Formula; Symmetry; Case; Method; Remark; Result; experimental value
Ca1 Mo1 O3; P1̄; -; DFT-r2SCAN; -; "Néel temperature 330 K; T_ord (mean field) 427 K; Weiss temperature θW -194 K; spin-wave bandwidth 169 meV; maximum magnon velocity v_max 41 km s⁻¹"; -
Au1 Na2; I4/mcm; 197Au nuclear gamma resonance (NGR) spectrum; DFT-r2SCAN; -; "Au quadrupole splitting -3.25 mm/s; principal component of the electric field gradient at the gold site -30.6 ×10²¹ V/m²; electric field gradient asymmetry η at the gold nucleus 0.00"; -
Ruddlesden-Popper Ba₂ZrO₄; -; Nb dopant on a Zr site, in the growth that favours it most; r²SCAN with HSE06 band edges; further charges may be stable; midgap formation energy -1.53 eV; -
Cl3 Cr1 F1 Tl2; Cmmm; -; r²SCAN+U+rVV10; -; "average Bader charge of Tl 0.75 e; average Bader charge of Cr 1.50 e; average Bader charge of Cl -0.74 e; average Bader charge of F -0.80 e"; -
Ba1 Fe2 O4; Cmc2₁; -; DFT-r2SCAN; -; "spin-wave bandwidth 170 meV; maximum magnon velocity v_max 49 km s⁻¹; slowest magnon speed 36 km s⁻¹"; -
Au1 Nb3 Ta2; P4/mmm; -; DFT-r2SCAN; -; "principal component of the electric field gradient at the gold site -13.6 ×10²¹ V/m²; electric field gradient asymmetry η at the gold nucleus 0.00"; -
Al1 Pd1 Pt2; P4/mbm; -; DFT-r2SCAN; -; "principal component of the electric field gradient at the platinum site -6.65 ×10²¹ V/m²; electric field gradient asymmetry η at the platinum nucleus 0.76"; -
BaAl2Ge2O8; C2/c; Ge on Al's site, site 8f at 0.08 0.13 0.53, in the growth that favours it most; r²SCAN with HSE06 band edges; -; midgap formation energy -0.48 eV; -
Rb2AuCdO; P21/m; 197Au Mössbauer spectrum; r²SCAN+rVV10; -; "Au quadrupole splitting -3.59 mm/s; principal component of the electric field gradient at the gold site -33.1 ×10²¹ V/m²; electric field gradient asymmetry η at the gold nucleus 0.36"; -
trigonal Ge₂As₂Te₅ (0001)/orthorhombic TlI (010) stack; -; -; r²SCAN+rVV10 with HSE06 band edges; this method missed its lab check; conduction band lineup (Ge₂As₂Te₅ measured from TlI) -0.90 eV; -
Ba1 F6 K1 V1; P3m1; -; r²SCAN+SOC; -; "MAE per unit volume -0.16 MJ/m³; MAE -0.13 meV per magnetic atom"; -
La4O4Se3; Amm2; -; GW (G₀W₀@r²SCAN); -; computed bandgap 2.6 eV; band gap = 1.89 eV (diffuse reflectance)